{"compound": "Zr3SeS5", "space_group": "R3", "system": "-1% (0001) biaxial strain", "method": "HSE06+D3", "calculated band gap E_g [eV]": 1.6}
{"compound": "magnesium metagermanate", "space_group": "R32", "method": "r2SCAN+D3(BJ)-ATM", "calculated band gap E_g [eV]": 3.9, "experiment": "MgGeO3 (Pbca): optical gap = 5.68 eV (polycrystal, 295 K, diffuse reflectance)"}
{"compound": "AuSbAs", "space_group": "P3m1", "method": "PBEsol", "N(E) within ~0.2 eV of E_F [states/eV per atom]": 0.482, "average Fermi velocity [10⁵ m/s]": 9.283}
{"compound": "pyrite-type palladium diselenide", "method": "SG4", "cell volume per atom [Å^3/atom]": 19, "experiment": "PdSe2 (Pbca): volume = 21.20 Å³/atom (diffraction)"}
{"compound": "CaGaSiN", "space_group": "P4/nmm", "method": "LDA", "N(E) within ~0.2 eV of E_F [states/eV per atom]": 0.172}
{"compound": "Au2InSnSb2", "space_group": "R3m", "method": "OFR2", "remark": "doubtful: it relaxed to a cell whose proportions differ from the given one's by over 8%", "cell volume per atom [Å^3/atom]": 25}
{"compound": "K2ZnSnBi2", "space_group": "P3m1", "method": "HISS", "calculated band gap E_g [eV]": 0.0}
{"compound": "SnSi2", "space_group": "I-4m2", "system": "+1% (001) biaxial strain", "method": "r2SCAN", "cell volume per atom [Å^3/atom]": 25}